Simulation summary

BaLu2Zr in P-6m2, no. 187 by PET-MAD-S 1.6 (machine-learned potential) → volume per atom 31 Å3/atom
TiCo in P-6m2 by MACE-MPA-0 (machine-learned potential) → volume per atom 14 Å3/atom
WMoN3F3 in Cm, no. 8 by PET-OMat-S (machine-learned potential) → volume per atom 16 Å3/atom
ZnSnPAs in Pmm2, no. 25, -0.5% [010] uniaxial strain by PBE → volume per atom 25 Å3/atom
InAlB2N4 in Pm by PBE → volume per atom 10 Å3/atom
GeO2 in P63/mmc, no. 194 by CHGNet 0.3.0+D3(BJ) (machine-learned potential) → volume per atom 21 Å3/atom [observed: GeO2 (P42/mnm): volume 9.22 Å³/atom (diffraction)]
La2LuAlO6 in C2/m, no. 12, -2.4% [010] uniaxial strain by PET-OMat-S (machine-learned potential) → volume per atom 13 Å3/atom
body-centered cubic Ba by PET-MAD-S 1.6 (machine-learned potential) → volume per atom 63 Å3/atom [observed: volume 63.44 Å³/atom (300 K, diffraction)]